formula & space group & theory & result & experiment \\
\hline
copper strontium tin selenide & Ama2, orthorhombic & hybrid DFT (HSE06) & theoretical lowest direct bandgap 1.47 eV & - \\
Be3 Cr1 O6 & P31m, trigonal & DFT (r2SCAN) & theoretical lowest direct bandgap 1.85 eV & - \\
LiBH4 & F-43m & hybrid DFT (HSE06) & theoretical lowest direct bandgap 7.85 eV & - \\
lithium niobite (LiNbO2) & - & DFT (r2SCAN) & theoretical lowest direct bandgap 1.84 eV & - \\
Br1 Cd1 Cl1 & Pnma, orthorhombic & hybrid DFT (HSE06) & theoretical lowest direct bandgap 3.76 eV & - \\
scandium oxybromide & Pmmn, orthorhombic & hybrid DFT (HSE06) & theoretical lowest direct bandgap 4.90 eV & - \\
Be2 O4 Ti1 & Fdd2, orthorhombic & DFT (r2SCAN) & theoretical lowest direct bandgap 3.47 eV & - \\
β-mercuric iodide & - & HSE06+D3 & theoretical lowest direct bandgap 2.84 eV; crystallographic density D_x 6.73 g/cm3; E_hull (compound itself excluded from the hull) 14 meV per atom & density 6.09 g/cm³ (β, orthorhombic); HgI2 (tetragonal, P42/nmc): band gap 2.13 eV (300 K, direct) \\
Ca1 Cd2 Sb2 & P-3m1, trigonal & hybrid DFT (HSE06) & theoretical lowest direct bandgap 0.82 eV & - \\
barium perrhenate & P-3m1, trigonal & hybrid DFT (HSE06) & theoretical lowest direct bandgap 5.57 eV & - \\
PbHg2I6 & P1 & hybrid DFT (HSE06) & theoretical lowest direct bandgap 2.53 eV & - \\
Al1 B1 O4 Zn1 & I-4, tetragonal & hybrid DFT (HSE06) & theoretical lowest direct bandgap 6.32 eV; crystallographic density D_x 3.91 g/cm3; E_hull (compound itself excluded from the hull) 45 meV per atom & - \\
Cs3 F7 Mg2 & I4/mmm, tetragonal & DFT (r2SCAN) & theoretical lowest direct bandgap 7.61 eV & - \\
Ca1 I3 Rb1 & Pm-3m, cubic & hybrid DFT (HSE06) & theoretical lowest direct bandgap 4.74 eV & - \\
mercuric sulfate & Pmn21, orthorhombic & r2SCAN+D4 & theoretical lowest direct bandgap 2.50 eV & - \\
MoTeO5 & P21 & hybrid DFT (HSE06) & theoretical lowest direct bandgap 3.38 eV & - \\
vanadium pentoxide & P4/nmm, tetragonal & hybrid DFT (HSE06) & theoretical lowest direct bandgap 2.36 eV & V2O5 (Pmmn): smallest direct gap 2.3 eV (powder, diffuse reflectance) \\
lutetium borate & P6322, hexagonal & hybrid DFT (HSE06) & theoretical lowest direct bandgap 7.21 eV & - \\
O7 Sc2 Ti2 & C2/m, monoclinic & hybrid DFT (HSE06) & theoretical lowest direct bandgap 5.58 eV & - \\
K3AuS & Pm-3m & DFT (r2SCAN) & theoretical lowest direct bandgap 2.01 eV & - \\
Bi1 Na1 S1 Te1 & R3m, rhombohedral & hybrid DFT (HSE06) & theoretical lowest direct bandgap 2.09 eV & - \\
Cr2 Cs1 N1 S2 & Pmm2, orthorhombic & hybrid DFT (HSE06) & theoretical lowest direct bandgap 1.20 eV & - \\
Ag1 Cl5 Pd1 Rb2 & I4mm, tetragonal & hybrid DFT (HSE06) & theoretical lowest direct bandgap 1.97 eV; crystallographic density D_x 3.33 g/cm3; E_hull (compound itself excluded from the hull) 121 meV per atom & - \\
rubidium hexachloroantimonate(V) & R-3, rhombohedral & hybrid DFT (HSE06) & theoretical lowest direct bandgap 3.39 eV & - \\